formula  symmetry  case  method  remark  result  experiment
Cs3Cl2Br  Immm  -2.4% uniaxial strain along [100]  vdW-DF-cx  -  energy relative to the unstrained cell 0.831 meV/atom; uniaxial stress, positive in tension -0.249 GPa  -
Ir2Ni6GeSi7  Pm  (001)-plane biaxial strain: -1%  SevenNet-l3i5 (machine-learned potential)  -  volume 13 Å³/atom  -
W3MoSe8  Imm2  -0.75% biaxial strain in the (010) plane  GGA-PBE  -  hole mass (harmonic mean over directions) 0.873 m_e  -
KScHf2O6  Amm2  -  r²SCAN  -  hole mass (harmonic mean over directions) 1.758 m_e  -
Sn2Ge2SSe3  -  2D sheet, under an in-plane biaxial strain of +1%  HSEsol  -  computed band gap 1.5 eV  -
KMgBi  P4/nmm  -  GGA-PBEsol  -  bulk modulus 22 GPa  -
InSbCl3I3  P3  -  HSE06@PBE  -  computed smallest direct gap 2.887 eV  -
rock-salt CdSe  -  -  GGA-PBEsol  -  volume 23 Å³/atom  CdSe (P63mc): volume = 28.05 Å³/atom (diffraction)
CdZrO3  R3c  -1.5% uniaxial strain along [1-100]  GGA-PBE  -  computed band gap 2.7 eV  -
L10 NiFe  P4/mmm  uniaxially strained by +0.75% along [001]  WC  -  density of states within about 0.2 eV of the Fermi level 0.654 states/eV per atom; mean Fermi velocity 4.557 10⁵ m/s; spin polarisation near the Fermi level -38.65 %; largest spin moment on one atom 2.607 μB  unstrained Fe0.5Ni0.5 (alloy, Fm-3m): ordered moment = 2.54 μB (single crystal, for Fe, 300 K, disordered, neutron scattering)
In  I-43d  -  WC  -  density of states within about 0.2 eV of the Fermi level 0.523 states/eV per atom  -
LiAuO  Fddd  -  GGA-PBE  -  volume 13 Å³/atom  -
ScInSb2Te6  -  sheet  DFT-LDA  -  formation energy -0.4 eV/atom  -
NaAs  P212121  at a pressure of 4 GPa  TPSS  doubtful: the cell may not be fully relaxed  computed band gap 0.8 eV  -
CsLiH4SO5  Cm  (001) plane strained biaxially by +3%, remaining dimensions unchanged  r2SCAN+rVV10  doubtful  hole mass (harmonic mean over directions) 3.438 m_e  -
Cd6S3Se2Te  Cm  uniaxially strained by -1.5% along [001]  GGA-PBEsol  -  volume 27 Å³/atom  -
α-Zr  P63/mmc  -  PET-OMat-S (machine-learned potential)  -  elastic constant C44 28.24 GPa; Poisson's ratio (Hill average) 0.355; longitudinal speed of sound in a polycrystal 4.425 km/s; transverse speed of sound in a polycrystal 2.096 km/s; elastic Debye temperature 245.4 K  C44 = 32.14 GPa (α (hcp), single crystal, 298 K, adiabatic), Poisson's ratio = 0.33 (hcp, polycrystal, 97.6% purity, textured), longitudinal speed of sound = 4650 m/s (hexagonal, 298 K), transverse speed of sound = 2.3 km/s, Debye temperature = 290 K (calorimetric, limit T to 0 K)
Ta2O5  Pbam  -  DFT-LDA  -  energy relative to the Pmm2 structure 113.7 meV/atom  -
In4P2AsSb  P-4m2  (001)-plane biaxial strain: +0.75%  PBE+D3(BJ)  without LO-TO splitting  highest zone-center phonon 301 cm-1  -
CaCrAl9  P63/mmc  -  GGA-PBE  -  lattice constant a 7.443 Å; lattice constant c 8.414 Å  -
Ba2ZrPbO6  P4/mmm  -  MACE-MPA-0 (machine-learned potential)  without LO-TO splitting  highest zone-center phonon 634 cm-1  -
HfZrGeSiO8  I-4  +2.25% strain along [100], no Poisson relaxation  GGA-PBE  -  computed band gap 3.9 eV  -
SrMnCoAs2  I-4m2  (001)-plane biaxial strain: +1.6%  MACE-MPA-0 (machine-learned potential)  -  energy relative to the unstrained cell 2.479 meV/atom; mean in-plane stress, positive in tension 1.314 GPa  -
ReWS2Se2  P-6m2  uniaxially strained by -1% along [1-100]  DFT-LDA  -  density of states at the Fermi level 0.329 states/eV per atom  -